Q: What does DFT-PBEsol give for trigonal MnFeCo₄Ni₂ (P3m1) (1 + 1 superlattice)?
A: The net magnetic moment μ is 1.1 μB/atom.

Task: estimate the PET-MAD-S 1.6 (machine-learned potential) result for BiTeF (P63mc).
Answer: volume 28 Å3/atom

Q: What does PBE+D2 give for a two-dimensional crystal of molybdenum(IV) selenide (two layers, parallel, Se over Se)?
A: The E_vac − E_VBM is 5.3 eV.

Task: estimate the DFT (LDA) result for TaSeS (R3m) (2 + 2 superlattice).
Answer: theoretical band gap 0.0 eV
Measurements on TaSeS (phase not stated) find a band gap of 0 eV (a metal, no gap).

Task: estimate the DFT-PBE result for hexagonal HfTiZr₂N₄ (P-6m2) (3 + 3 superlattice).
Answer: density ρ 8.449 g/cm3, average nearest-neighbor distance ⟨dNN⟩ 2.240 angstrom, lattice parameter along the a axis 3.127 angstrom, cell length c 32.36 angstrom, average bond length from Hf to its 6 closest atoms 2.259 angstrom and average bond length from Ti to its 6 closest atoms 2.202 angstrom

Q: What does DFT-r2SCAN give for RbLiS (P4/nmm)?
A: The volume is 23 Å3/atom.
In the lab, it shows a volume of 23.67 Å³/atom (diffraction).

Q: What does DFT-r2SCAN give for monoclinic In₄AsPSb₂ (Pm) (1 + 1 superlattice)?
A: The ΔHf is -0.3 eV per atom.

Q: What does DFT-PBE give for tetragonal PtAu (P4/mmm) (1 + 1 superlattice)?
A: The direction-averaged Drude plasma frequency is 6.694 eV, the bare in-plane plasma frequency ωp,ab is 6.880 eV, the ħω_p,c is 6.306 eV, the bulk resistivity × MFP, directional mean is 7.838 10⁻¹⁶ Ω m², the (ρλ)_ab is 7.190 10⁻¹⁶ Ω m² and the c-axis resistivity–mean free path product is 9.565 10⁻¹⁶ Ω m².

Task: estimate the SevenNet-0+D3(BJ) (machine-learned potential) result for orthorhombic KLaHf₂O₆ (Pmm2).
Answer: elastic Debye temperature θD 453.8 K

Task: estimate the DFT-PBE result for monoclinic CuNiInSb (P2₁) (2 + 2 superlattice).
Answer: mean density of states in a window of roughly ±0.4 eV centred on EF 0.405 states/eV per atom

Task: estimate the MACE-MPA-0 (machine-learned potential) result for orthorhombic FeCoPt₂Pd₂Ni₂ (Pmmm) (1 + 1 superlattice).
Answer: volume 14 Å3/atom

Task: estimate the DFT-PBE result for orthorhombic Ga₆As₄BiSb (Pmn2₁) (2 + 2 superlattice).
Answer: density ρ 5.517 g/cm3, average nearest-neighbor distance ⟨dNN⟩ 2.548 angstrom, lattice parameter along the a axis 4.207 angstrom, b 8.427 angstrom, cell length c 17.81 angstrom and average bond length from Bi to its 4 closest atoms 2.711 angstrom

Q: What does r2SCAN+rVV10 give for a two-dimensional crystal of niobium(IV) sulfide?
A: The mean density of states in a window of roughly ±0.2 eV centred on EF is 0.873 states/eV per atom.

Task: estimate the PBE+D3(BJ) result for a two-dimensional crystal of moly disulfide (two layers, turned 180°, S over a hollow).
Answer: EA 4.2 eV

Q: What does MACE-MPA-0 (machine-learned potential) give for monoclinic PtPdGeSi (Pm)?
A: The volume is 16 Å3/atom.

Q: What does DFT-HSE06 give for a two-dimensional crystal of zirconium disulphide?
A: The E_vac − E_VBM is 7.0 eV.